Calculated properties

crystal  symmetry  system  experiment  method  result
RhSi (rhodium silicide)  #198  on the lattice of CoSi  -  LDA (VWN)  mean density of states in a window of roughly ±0.2 eV centred on E_F 0.098 states/eV per atom
PtPd3  #139  -  -  WC  mean density of states in a window of roughly ±0.2 eV centred on E_F 2.082 states/eV per atom; mean carrier speed at the Fermi energy 2.611 10⁵ m/s
ordered Zr0.5Ti0.5SeTe  #156  +0.5% uniaxial strain along [11-20]  -  OFR2  mean density of states in a window of roughly ±0.2 eV centred on E_F 0.307 states/eV per atom
CGe2Si7  #160  -  -  LDA  mean density of states in a window of roughly ±0.2 eV centred on E_F 0.056 states/eV per atom
Pt2AgAu  P2/m  +2% biaxial strain in the (001) plane  -  HSE06  mean density of states in a window of roughly ±0.2 eV centred on E_F 0.353 states/eV per atom; mean carrier speed at the Fermi energy 7.949 10⁵ m/s; half-trace of the in-plane stress tensor (compression negative) 5.113 GPa
L10 CoPt  P4/mmm  -  ordered moment = 1.7 μB (for Co, on a powder)  r2SCAN  mean density of states in a window of roughly ±0.2 eV centred on E_F 0.758 states/eV per atom; mean carrier speed at the Fermi energy 4.587 10⁵ m/s; degree of spin polarisation around E_F -61.65 %; maximum local spin moment 2.184 μB
Al2Ni3CuTi2  #115  -  -  PBEsol  mean density of states in a window of roughly ±0.2 eV centred on E_F 0.717 states/eV per atom; G_H 67.98 GPa; isotropic Young's modulus in the Voigt–Reuss–Hill (VRH) scheme 180.2 GPa; c11 292.0 GPa; c12 78.20 GPa; c13 148.0 GPa
WZr2Si6  #21  -  -  vdW-DF2  mean density of states in a window of roughly ±0.2 eV centred on E_F 0.242 states/eV per atom
Ge3C  #156  -  -  SCAN  mean density of states in a window of roughly ±0.2 eV centred on E_F 0.149 states/eV per atom
MgZr2Ti  P4/mmm  -  -  PBEsol  mean density of states in a window of roughly ±0.2 eV centred on E_F 0.902 states/eV per atom; mean carrier speed at the Fermi energy 2.784 10⁵ m/s; G_H 37.25 GPa; isotropic Young's modulus in the Voigt–Reuss–Hill (VRH) scheme 96.40 GPa; c11 155.2 GPa; c12 32.05 GPa
Si5C3  #160  -1% uniaxial strain along [0001]  -  HSE06  mean density of states in a window of roughly ±0.2 eV centred on E_F 0.135 states/eV per atom; elastic strain energy 1.858 meV atom⁻¹; uniaxial stress (tension positive) -4.718 GPa
Cu2AgMg  #123  -  -  TM  mean density of states in a window of roughly ±0.2 eV centred on E_F 0.307 states/eV per atom; mean carrier speed at the Fermi energy 10.46 10⁵ m/s
cubic Laves phase Pt2La  -  -  -  PBEsol  mean density of states in a window of roughly ±0.2 eV centred on E_F 0.398 states/eV per atom
PtIrMo  #107  -  -  LDA  mean density of states in a window of roughly ±0.2 eV centred on E_F 0.738 states/eV per atom; mean carrier speed at the Fermi energy 5.119 10⁵ m/s; intraband plasma frequency ω_p (isotropic average) 6.789 eV; ab-plane unscreened plasma frequency 7.841 eV; c-axis Drude plasma frequency 3.912 eV; ⟨ρλ⟩ (orientational average) 6.898 10⁻¹⁶ Ω m²
PbAuAs  #156  -  -  TM  mean density of states in a window of roughly ±0.2 eV centred on E_F 0.208 states/eV per atom
Al3CuRu2  #65  -  -  HSE06  mean density of states in a window of roughly ±0.2 eV centred on E_F 0.212 states/eV per atom
InWO4  #65  +2% biaxial strain in the (001) plane  -  LDA  mean density of states in a window of roughly ±0.2 eV centred on E_F 0.232 states/eV per atom; elastic strain energy 8.979 meV atom⁻¹; half-trace of the in-plane stress tensor (compression negative) 6.324 GPa
Pd2In3  P-3m1  -1.2% uniaxial strain along [0001]  -  HSE06  mean density of states in a window of roughly ±0.2 eV centred on E_F 0.229 states/eV per atom; elastic strain energy 1.554 meV atom⁻¹; uniaxial stress (tension positive) -2.382 GPa
CoCa3O6  #12  -  -  optB86b-vdW  mean density of states in a window of roughly ±0.2 eV centred on E_F 0.703 states/eV per atom; degree of spin polarisation around E_F -99.04 %; maximum local spin moment 1.397 μB
TaSi2C3  #156  -  -  MS1  mean density of states in a window of roughly ±0.2 eV centred on E_F 0.371 states/eV per atom
NbMo2VC4  #65  -  -  r2SCAN+SOC  mean density of states in a window of roughly ±0.2 eV centred on E_F 0.504 states/eV per atom
Cu5Ag  #123  -0.75% uniaxial strain along [110]  -  HSE06  mean density of states in a window of roughly ±0.2 eV centred on E_F 0.234 states/eV per atom
Sn2Ru2LaSc  #99  -  -  LDA  mean density of states in a window of roughly ±0.2 eV centred on E_F 0.605 states/eV per atom
hcp lead  -  started as C2/m  -  WC  mean density of states in a window of roughly ±0.2 eV centred on E_F 0.535 states/eV per atom; mean carrier speed at the Fermi energy 11.93 10⁵ m/s